SCAN run on ErGa2 [P6/mmm], +1% biaxial strain in the (10-10) plane finished: calculated band gap = 0.0 eV
GGA-PBE run on AlCdZr4C2 [P-6m2], +1.5% equibiaxial strain in (0001) finished: volume = 18 Å³/atom
r²SCAN run on gamma-Ca3P2O8 finished: calculated band gap = 6.4 eV
MACE-MPA-0 (machine-learned potential) run on SnBaP2O8 [C2/m], -1.5% strain applied along the [010] axis finished: energy relative to the unstrained cell = 1.500 meV/atom, uniaxial stress, positive in tension = -2.138 GPa
RPBE run on vacancy-ordered double perovskite Rb2SnBr6 [Fm-3m], +1% biaxial strain in the (110) plane (remark: doubtful) finished: hole mass (harmonic mean over directions) = 1.958 m_e
GGA-PBEsol run on Sn2Si3CGe4 [R3m], +3% biaxial strain in the (0001) plane finished: calculated band gap = 0.0 eV
PET-MAD-S 1.6 (machine-learned potential) run on Pb3Si [P3m1] finished: bulk modulus = 38 GPa
GGA-PBEsol run on CrTi2Hf3N6 [Pm] finished: volume = 10 Å³/atom
GGA-PBE run on VTi3ZrN5 [I4mm] finished: volume = 10 Å³/atom
GGA-PBEsol run on V2NbTaO10 [P4], shear strain of +3.38% between the [100] and [001] directions finished: mean distance to the nearest neighbour = 1.738 Å, shortest distance from Ta to its first shell of neighbours = 1.834 Å, longest distance from Ta to its first shell of neighbours = 2.169 Å
GGA-PBEsol run on CoFeTe2 [Imm2] finished: density of states within about 0.2 eV of the Fermi level = 0.894 states/eV per atom, spin polarisation near the Fermi level = -8.05 %, largest spin moment on one atom = 1.616 μB
r2SCAN+D3(BJ) run on ZnSn2CdO4 [P4mm], in the CuSn2ZnO4 lattice finished: calculated smallest direct gap = 1.126 eV
r²SCAN run on NbRuPb2O6 [P4/mbm] (remark: doubtful: it includes the strain energy of another functional's geometry) finished: energy relative to the I4/m order = 0.905 meV/atom
GGA-PBEsol run on Al3P2As [P3m1], +1% uniaxial strain along [0001], other dimensions held finished: energy relative to the unstrained cell = 0.987 meV/atom, uniaxial stress, positive in tension = 1.552 GPa
GGA-PBE run on Sr2ZrNbO6 [P4/mmm], at 1.5 GPa finished: lattice constant a = 4.104 Å, lattice constant c = 8.216 Å, density = 5.464 g/cm³, mean distance to the nearest neighbour = 2.207 Å, shortest distance from Sr to its first shell of neighbours = 2.887 Å, longest distance from Sr to its first shell of neighbours = 2.920 Å
GGA-PBEsol run on VBiK4Cl12 [R-3m] finished: volume = 27 Å³/atom
LDA run on ScAlO3 (scandium aluminate) [C2/m], +3% equibiaxial strain in (001) finished: hole mass (harmonic mean over directions) = 2.157 m_e
EAM (force field) run on FeNi [Pm-3m] finished: volume = 12 Å³/atom; vs experimental value: FeNi (P4/mmm): volume = 11.49 Å³/atom (diffraction)
GGA-PBEsol run on Al2CuRu [P4/mmm], -1% equibiaxial strain in (100) (remark: without LO-TO splitting) finished: highest zone-center phonon frequency = 432 cm-1
GGA-PBE run on HgCdSTe [P2] finished: lattice constant a = 7.792 Å, lattice constant b = 4.343 Å, lattice constant c = 10.03 Å, density = 6.943 g/cm³, mean distance to the nearest neighbour = 2.639 Å, β of the conventional cell = 91.73 °
r²SCAN run on V3GeN [Cmcm], external pressure of 7.5 GPa finished: volume = 11 Å³/atom
GGA-PBE run on ScN (scandium nitride) [P6_3/mmc] finished: volume = 12 Å³/atom; vs experimental value: ScN (Fm-3m): volume = 11.46 Å³/atom (diffraction)
r²SCAN run on zinc-blende gallium antimonide, +4.5% equibiaxial strain in (001) (remark: without LO-TO splitting) finished: highest zone-center phonon frequency = 209 cm-1; vs experimental value: GaSb (F-43m): highest zone-centre phonon = 226 cm⁻¹ (by Raman scattering, on a bulk sample)
rVV10 run on Zr2SeTe3 [P3m1] finished: formation energy = -0.8 eV/atom
GGA-PBE run on Ga5PAs2Sb2 [R3m], external pressure of 4.5 GPa (remark: doubtful) finished: density of states within about 0.2 eV of the Fermi level = 0.024 states/eV per atom
GGA-PBE run on NiCo3Si8 [Cmmm], +2% strain applied along the [100] axis finished: longest distance from Co to its first shell of neighbours = 2.343 Å, mean transverse strain = -0.580 %
PBE+D3(BJ) run on AlInMgO4 [R3m] (remark: doubtful: it includes the strain energy of another functional's geometry) finished: formation energy = -2.4 eV/atom
rev-vdW-DF2 run on Sn4SSe3 [Pm], at 2 GPa finished: volume = 25 Å³/atom
TPSS run on GeSi5 [I-4m2], external pressure of 4 GPa finished: volume = 20 Å³/atom
LDA run on MnVRbO6 [Imma], +2.25% equibiaxial strain in (100) finished: longest distance from Mn to its first shell of neighbours = 1.802 Å, strain normal to the (100) plane = -1.158 %
GGA-PBE run on Ga3In2Sb5 [R3m], +1% equibiaxial strain in (0001) finished: lattice constant a = 4.563 Å, lattice constant c = 55.05 Å, density = 5.258 g/cm³, mean distance to the nearest neighbour = 2.736 Å, shortest distance from Ga to its first shell of neighbours = 2.693 Å, longest distance from Ga to its first shell of neighbours = 2.762 Å
GGA-PBE run on NbAs (niobium arsenide) [P6_3/mmc] finished: density = 7.887 g/cm³, mean distance to the nearest neighbour = 2.639 Å, lattice constant a = 3.403 Å, lattice constant c = 7.047 Å, shortest distance from Nb to another atom = 2.639 Å; vs experimental value: NbAs (tetragonal, I41md): density = 7.93 g/cm³